When MgCdSn2O6 (space group Pm) is calculated with HSE06, the effective mass of electrons is 0.30 m_0.
We ran GGA-PBEsol on CaIrAs (space group P6̄m2, no. 187) and found that its compression modulus is 94 GPa.
When CaMnCoP2 (space group I-4m2) is calculated with HSE06, the single-crystal elastic constant C33 is 92.22 GPa, the single-crystal elastic constant C44 is 90.74 GPa, the ν (Hill average) is 0.145, the longitudinal wave velocity of the polycrystalline aggregate is 6.662 km/s, the transverse wave speed c_T in a polycrystalline solid is 4.291 km/s and the Debye temperature derived from elastic moduli is 579.0 K.
We ran GGA-PBEsol on Nb2PtNi (space group P4/mmm) (remark: doubtful) and found that its ⟨v_F⟩ is 4.674 10⁵ m/s.
We ran WC on ScHfTi₂O₄ (space group P2/m, no. 10) (on the lattice of ScHfTi2N4) and found that its N(E) within ~0.2 eV of E_F is 0.505 states/eV per atom.
We ran GGA-PBEsol on BaSrAg₂PAs (space group Imm2, no. 44) and found that its volume per atom is 24.6 Å3/atom.
As measured, unstrained LiF (Fm-3m) has a volume of 8.17 Å³/atom (diffraction). We ran PET-OMat-S (machine-learned potential) on lithium fluoride (-1.6% biaxial strain in the (110) plane) and found that its volume per atom is 8.2 Å3/atom.
We ran LDA on NaAgTl2S2Se2 (space group C2) (remark: doubtful: it includes the strain energy of another functional's geometry) and found that its E_form is -0.34 eV/atom.
When BaAgSi (space group P6₃/mmc, no. 194) (on the lattice of BaCuSi) is calculated with r²SCAN, the electron-phonon resistivity at 300 K is 30.4 μΩ-cm.
We ran PET-MAD-S 1.6 (machine-learned potential) on Ca₂Pt₃Si (space group R3̄m, no. 166) and found that its compression modulus is 121 GPa.
When Ba₂Sr₂Zn₄Si₃Ge (space group I4mm, no. 107) is calculated with HSE06 (remark: doubtful), the N(E) within ~0.4 eV of E_F is 0.132 states/eV per atom.
We ran r²SCAN on CdBeSe₂ (space group Cm, no. 8) and found that its volume per atom is 22.4 Å3/atom.